First-principles data

According to ωB97X, Ca3SiO (space group Imma) (-2.4% uniaxial strain along [010]) has a computed lowest direct band-gap energy E_dir of 3.861 eV. In experiments on unstrained Ca3SiO (Imma), the band gap is 0.87 eV (powder, diffuse reflectance).
According to PET-OMAD-S (machine-learned potential), Sn5GeSiC (space group Pm) has an E_form of 0.4 eV/atom.
According to PET-OMat-S (machine-learned potential), Cu2AuAsTe4 (space group I-42m) has a single-crystal elastic constant C44 of 18.37 GPa, a polycrystalline Poisson's ratio ν (Hill average) of 0.370, a longitudinal wave velocity of the polycrystalline aggregate of 3.260 km s⁻¹, an isotropic aggregate V_S of 1.479 km s⁻¹ and a Debye characteristic temperature from elastic data of 162.5 K.
At the DFT-LDA level, Ta8Co2SiGe (space group P422) shows a density of states N(E) averaged over approximately E_F ± 0.4 eV of 0.821 states/eV per atom and an E_mix (ref. Ta4CoSi and Ta4CoGe, both I422) of -2.613 meV atom⁻¹.
According to DFT-LDA, PdRhLa2 (space group P4/mmm) has a mean atomic volume of 22 Å^3/atom.
At the HSEsol level, CdHg3Se2Te2 (space group Pmm2) (in the Hg3ZnSe2Te2 lattice) shows a computed energy gap of 0.2 eV.
According to PET-MAD-S 1.6 (machine-learned potential), GaAgTe2 (space group R-3m) has a mean atomic volume of 25 Å^3/atom. As measured, GaAgTe2 (I-42d) has a volume of 29.51 Å³/atom (diffraction).
According to PET-OMat-S (machine-learned potential), Ir6FeNb (space group P-6m2) (remark: not the ground state) has an E_form of -0.3 eV/atom.
At the BLYP+SOC level, MnSr2O2F2 (space group I4/mmm) (remark: not the ground state) shows a computed energy gap of 0.0 eV.
At the DFT (PBEsol) level, ordered Sn0.125Si0.375Ge0.5 (space group P3m1) shows a minimum optical phonon frequency ω_min at the Γ point (imaginary modes negative) of 44.10 cm⁻¹.
According to r2SCAN meta-GGA, ordered Al0.5Ga0.5P (space group P-4m2) (superlattice, 1/1 stacking) has a mean atomic volume of 20 Å^3/atom.
At the DFT (PBEsol) level, Sn8Au2NiCo (space group I4/mmm) shows an E_form of -0.2 eV/atom.
According to r2SCAN+SOC, AlWTi (space group Cmcm) has a mean atomic volume of 16 Å^3/atom.
At the r2SCAN meta-GGA level, CdBaO2 (space group Pnma) shows a total (electronic + ionic) dielectric constant of 17.
According to DFT (PBEsol), Zn4S3Te (space group R3m) (-4.5% uniaxial strain along [0001]) has a mean atomic volume of 21 Å^3/atom.
According to DFT (PBEsol), MnBaPF (space group P4/nmm) has a mean atomic volume of 18 Å^3/atom. As measured, it has a volume of 20.75 Å³/atom (293 K, diffraction).
According to r2SCAN+D3(BJ), MoY6O12 (space group R-3) has an average ε_∞ of 4.457, a long-wavelength refractive index n_∞ averaged over polarisation directions of 2.111 and an extraordinary minus ordinary refractive index of -0.057.
According to EAM (force field), C15 Co2Zr (space group Fd-3m) (-1.6% strain applied along the [001] axis) has an E_strain of 1.509 meV atom⁻¹ and an axial stress under uniaxial loading (tensile positive) of -2.168 GPa.
At the r2SCAN meta-GGA level, PtPd3Lu4P4 (space group Fmm2) shows a crystallographic density D_x of 10.26 g/cm3, an avg. NN distance r_NN of 2.570 angstrom, a lattice constant a of 7.514 angstrom, a cell parameter along the b axis of 8.158 angstrom, a lattice constant c of 14.13 angstrom and a mean bond length at the Pt site for 3-fold coordination of 2.360 angstrom.
At the HISS level, VNbB8 (space group C2/m) (12 GPa) shows a computed energy gap of 0.0 eV.
According to DFT-LDA, half-Heusler RhHfAs (space group F-43m) has a bulk modulus of 178 GPa.
According to r2SCAN meta-GGA, Na2MnSnS4 (space group I-4) (on the lattice of Na2MnSnSe4) has a magnetic moment of 0.0 Bohr magnetons per atom.
At the r2SCAN meta-GGA level, TaTiB2 (space group Amm2) shows a density of states N(E) averaged over approximately E_F ± 0.2 eV of 0.360 states/eV per atom, an average band velocity magnitude at E_F of 4.957 10⁵ m/s, a Drude plasma energy ħω_p averaged over directions of 4.988 eV and a product of resistivity and electron mean free path, averaged over directions of 11.05 10⁻¹⁶ Ω m².
At the r2SCAN meta-GGA level, half-Heusler PtScSb (under biaxial strain of -2% in the (110) plane) shows an E_strain of 13.04 meV atom⁻¹ and an average in-plane stress (tensile positive) of -5.022 GPa.
According to r2SCAN+SOC, SnCdBa (space group Cmcm) has a computed energy gap of 0.0 eV.
According to DFT (PBEsol), SnGe2SiS8 (space group P-4) (in the SnGe2SiSe8 lattice) has a minimum optical phonon frequency ω_min at the Γ point (imaginary modes negative) of 44.32 cm⁻¹.
At the HSE06 hybrid DFT level, Bi4Se3O4 (space group Amm2) (-3.6% biaxial strain in the (010) plane) shows a minimum optical phonon frequency ω_min at the Γ point (imaginary modes negative) of 30.73 cm⁻¹.
According to HSE06 hybrid DFT, La2Ag3AuSi4 (space group C222) (at 4.5 GPa) has a density of states N(E) averaged over approximately E_F ± 0.2 eV of 0.192 states/eV per atom.
According to HSE06 hybrid DFT, RuNb2TaN4 (space group P3m1) (remark: doubtful: it includes the strain energy of another functional's geometry) has an E_form of -0.6 eV/atom.
At the DFT (PBEsol) level, Ga2InN2As (space group Imm2) shows an isotropic aggregate V_S of 2.492 km s⁻¹ and a Debye characteristic temperature from elastic data of 331.6 K.
At the DFT (PBEsol) level, Al2LaGe2 (space group P-3m1) shows a mean atomic volume of 22 Å^3/atom. Measurements on Al2LaGe2 (P-3m1) find a volume of 22.43 Å³/atom (diffraction).
At the PET-MAD-S 1.6 (machine-learned potential) level, YLiSe2 (space group P3m1) shows a mean atomic volume of 25 Å^3/atom.